Computed values

Co4RhPt3 (space group C2/m) by r2SCAN meta-GGA → mean atomic volume 13.2 Å^3/atom
rhombohedral UBi₃K₃Te₈ (space group #166) by r2SCAN+rVV10 → mean atomic volume 38.4 Å^3/atom
trigonal AlZn₂Pt₃ (space group #164) by r2SCAN meta-GGA → mean atomic volume 14.2 Å^3/atom
trigonal CdPmTlCl₆ (space group #163) by r2SCAN+rVV10 → mean atomic volume 31.0 Å^3/atom
TlIn2F7 (space group Cmmm) by r2SCAN meta-GGA → mean atomic volume 15.3 Å^3/atom
PuB12 (space group Fm-3m) by r2SCAN meta-GGA → mean atomic volume 8.0 Å^3/atom
PdCuAs (space group I4mm) by r2SCAN meta-GGA → mean atomic volume 14.6 Å^3/atom
Na3TmCl6 (space group R-3) by r2SCAN+rVV10 → mean atomic volume 25.4 Å^3/atom
orthorhombic CuRh₅Ti₆ (space group #71) by r2SCAN meta-GGA → mean atomic volume 14.6 Å^3/atom
tetragonal CuLaBaO₄ (space group #107) by r2SCAN meta-GGA → mean atomic volume 14.0 Å^3/atom
rhombohedral Ni₂NaAtO₆ (space group #146) by r2SCAN+U → mean atomic volume 11.7 Å^3/atom
triclinic Mn₈WZr₃ (space group #1) by r2SCAN meta-GGA → mean atomic volume 15.7 Å^3/atom
rhombohedral PuGd₆O₁₂ (space group #148) by r2SCAN+U → mean atomic volume 14.6 Å^3/atom
tetragonal Zn₂CaGe₂ (space group #129) by r2SCAN meta-GGA → mean atomic volume 19.1 Å^3/atom [lab value: Zn2CaGe2 (I4/mmm): volume 19.23 Å³/atom (diffraction)]
orthorhombic AgTlF₄ (space group #65) by r2SCAN meta-GGA → mean atomic volume 16.7 Å^3/atom
YNiZn (space group P-62m) by r2SCAN meta-GGA → mean atomic volume 17.6 Å^3/atom
tetragonal PdRhCaAs₂ (space group #119) by r2SCAN meta-GGA → mean atomic volume 18.5 Å^3/atom
monoclinic UAg₂Ca₂Se₆ (space group #12) by r2SCAN+rVV10 → mean atomic volume 26.6 Å^3/atom
monoclinic Au₄RhBa₇ (space group #8) by r2SCAN meta-GGA → mean atomic volume 39.0 Å^3/atom
monoclinic Cu₄Y₄Tl₂S₉ (space group #12) by r2SCAN meta-GGA → mean atomic volume 21.4 Å^3/atom
monoclinic Sc₆Ge₂AsSe₃ (space group #12) by r2SCAN meta-GGA → mean atomic volume 20.8 Å^3/atom
orthorhombic Mn₂Rb₃Cl₄F₃ (space group #44) by r2SCAN+U → mean atomic volume 23.3 Å^3/atom
monoclinic Zn₄Sr₃Ge₂ (space group #12) by r2SCAN meta-GGA → mean atomic volume 24.6 Å^3/atom
monoclinic Cr₂Al₄Mn₃O₁₂ (space group #12) by r2SCAN+U → mean atomic volume 10.2 Å^3/atom